Calculated properties

Sr2OI2 (Cmmm, orthorhombic) was studied in DFT-PBE, where its frequency of the lowest Γ-point optical mode (negative values denote imaginary frequencies) equals -27.94 cm-1.
lanthanum zirconium oxide pyrochlore (-2.4% uniaxial strain along [001]) was studied in DFT-PBEsol, where its calculated smallest valence-to-conduction band gap at the same k-point equals 3.700 eV.
SrScB4C4 (P4/m) (-3% uniaxial strain along [110]) was studied in PBE+SOC, where its density of electronic states g(E) within roughly 0.2 eV on either side of the Fermi level equals 0.111 states/eV per atom.
Within r2SCAN+rVV10, Ga3N2Sb (P3m1, trigonal) (+0.75% biaxial strain in the (0001) plane) is found to have a lattice strain Δd/d_0 of the (0001) planes of -0.330 %.
Within DFT-r2SCAN, ZrTi3Si8 (Amm2) (+0.75% uniaxial strain along [100]) is found to have a distance from silicon to the furthest atom in its first coordination sphere of 3.169 angstrom and an avg. transverse strain ε_T of -0.187 %.
Within r2SCAN+rVV10, Hf3ZrO8 (Amm2) (remark: doubtful) is found to have a hole conductivity effective mass (directional harmonic mean) of 1.157 m_0.
Al7P3As2Sb2 (R3m, rhombohedral) was studied in B3LYP, where its calculated smallest valence-to-conduction band gap at the same k-point equals 1.900 eV.
Within HSE06@PBE, α-quartz silicon(IV) oxide (P3221, trigonal) (+2.25% uniaxial strain along [0001]) is found to have a calculated smallest valence-to-conduction band gap at the same k-point of 7.902 eV. When unstrained SiO2 (P42/mnm) is measured, the optical gap is 8.75 eV (single crystal, 290 K, optical absorption threshold).
Sr2HfSnO6 (C2/m) (+2% biaxial strain in the (001) plane) was studied in TPSS, where its calculated VBM–CBM gap equals 3.71 eV.
GaIn2BiO6 (R3, rhombohedral) was studied in DFT-PBE, where its VRH shear modulus G equals 50.41 GPa, its Young's modulus (Voigt–Reuss–Hill average) equals 134.1 GPa, its stiffness matrix element C11 equals 234.0 GPa, its stiffness matrix element C12 equals 127.4 GPa and its stiffness matrix element C13 equals 79.82 GPa.
monoclinic hafnium(IV) oxide was studied in HSE06@PBE, where its calculated VBM–CBM gap equals 5.89 eV. In the lab, HfO2 (P21/c) shows a band gap of 5.9 eV.
Within DFT-PBE, a freestanding sheet of arsenious sulfide (As2S3) is found to have a CBM depth below vacuum of 4.58 eV.
LiNbO2 (P63/mmc) (-1% biaxial strain in the (0001) plane) was studied in MACE-MPA-0 (machine-learned potential), where its V/N equals 10.0 Å3/atom. In the lab, unstrained LiNbO2 (P63/mmc) shows a volume of 9.66 Å³/atom (diffraction).
Hf4CN3 (Cmmm, orthorhombic) (+1% biaxial strain in the (001) plane) was studied in DFT-PBE, where its cell length a equals 6.538 angstrom, its cell length b equals 9.241 angstrom, its unit-cell edge length c equals 3.216 angstrom, its mass per unit volume equals 13.12 g/cm^3, its mean nearest-neighbour distance equals 2.285 angstrom and its minimum first-shell distance around C equals 2.275 angstrom.
LuH2Cl (P6/mmm, hexagonal) was studied in DFT-PBEsol, where its V/N equals 14.8 Å3/atom.
TiAgAl2 (P4/mmm) (at 6 GPa) was studied in DFT-PBE, where its V/N equals 15.5 Å3/atom.
BiFeO3 (P4mm) was studied in DFT (LDA), where its net magnetic moment μ equals 0.00 Bohr magnetons per atom. Experiment gives BiFeO3 (perovskite) a saturation moment per atom of 0.01 μB (in a saturating field, 5 K, weak ferromagnetism of canted antiferromagnet, epitaxial film, SQUID magnetometry).
Ge2InSbTe5 (P3m1, trigonal) was studied in rVV10, where its cell length a equals 4.315 angstrom, its unit-cell edge length c equals 17.59 angstrom, its mass per unit volume equals 5.972 g/cm^3, its mean nearest-neighbour distance equals 2.967 angstrom, its minimum first-shell distance around Sb equals 3.054 angstrom and its distance from antimony to the furthest atom in its first coordination sphere equals 3.217 angstrom. Experimentally, Ge2InSbTe5 (trigonal, P-3m1) has a density of 6.4356 g/cm³ (X-ray density from lattice parameters).
A freestanding sheet of BiSbSe2Te (-1% biaxial strain in its plane) was studied in DFT-PBEsol, where its E_strained − E_unstrained equals 1.830 meV atom⁻¹ and its average in-plane stress σ_2D (+ tensile, − compressive) equals -0.881 N/m.
NbLaBa2O6 (C2/m, monoclinic) (+2% biaxial strain in the (001) plane) was studied in HSE06@PBE, where its calculated VBM–CBM gap equals 5.02 eV.
Within DFT-PBEsol, ordered Zr0.5Ti0.5S2 (P2/c, monoclinic) is found to have a frequency of the lowest Γ-point optical mode (negative values denote imaginary frequencies) of -69.82 cm-1.
MoNbN2 (P-3m1, trigonal) (+1% biaxial strain in the (0001) plane) was studied in DFT-r2SCAN, where its density of electronic states g(E) within roughly 0.2 eV on either side of the Fermi level equals 0.399 states/eV per atom, its ⟨v_F⟩ equals 5.875 10⁵ m/s, its E_strained − E_unstrained equals 4.127 meV atom⁻¹ and its mean in-plane stress (negative in compression) equals 6.438 GPa.
Within LDA+SOC, B2 AlPt is found to have a density of electronic states g(E) within roughly 0.2 eV on either side of the Fermi level of 0.341 states/eV per atom and a ⟨v_F⟩ of 9.255 10⁵ m/s.
Within revTPSS, PtCo (Pm-3m, cubic) (on the lattice of CoFe) is found to have a density of electronic states g(E) within roughly 0.2 eV on either side of the Fermi level of 1.633 states/eV per atom, a spin polarization near E_F of -55.64 % and a largest local spin magnetic moment μ_spin of 1.601 μB. Experiment gives unstrained PtCo (CuAuI type, P4/mmm) an ordered moment of 1.6 μB (for Co, atomically ordered).
Within DFT-PBEsol, BaZrS2F2 (P4mm) is found to have a formation energy from the elements of -2.50 eV per atom.
Sn5MgO6 (P4mm, tetragonal) (+1.5% biaxial strain in the (001) plane, other dimensions held) was studied in r2SCAN+rVV10, where its calculated smallest valence-to-conduction band gap at the same k-point equals 1.645 eV.
Within HSE06@PBE, ordered CdSe0.5Te0.5 (P3m1, trigonal) (+2.4% biaxial strain in the (0001) plane) is found to have a calculated VBM–CBM gap of 0.83 eV.
InCd2C (Cmcm, orthorhombic) was studied in DFT-PBE, where its V/N equals 21.9 Å3/atom.
Within DFT-PBEsol, Mo3TaS6Se2 (Pm, monoclinic) (+2% biaxial strain in the (001) plane, other dimensions held) (remark: doubtful) is found to have a density of electronic states g(E) within roughly 0.4 eV on either side of the Fermi level of 0.245 states/eV per atom.
Within PET-MAD-S 1.6 (machine-learned potential), 18R-zinc monosulfide (+0.5% biaxial strain in the (0001) plane) is found to have an E_strained − E_unstrained of 0.442 meV atom⁻¹ and a mean in-plane stress (negative in compression) of 0.736 GPa.
Within PBE+D3, SrSbP (P4/nmm, tetragonal) (+2.4% biaxial strain in the (001) plane, other dimensions held) is found to have an E_strained − E_unstrained of 12.05 meV atom⁻¹ and a mean in-plane stress (negative in compression) of 2.543 GPa.
InLi (Pm-3m, cubic) was studied in DFT-PBEsol, where its longitudinal wave speed c_L in a polycrystal equals 3.521 km s⁻¹, its transverse acoustic velocity v_T in polycrystalline form equals 2.076 km s⁻¹ and its Θ_D (elastic) equals 257.6 K.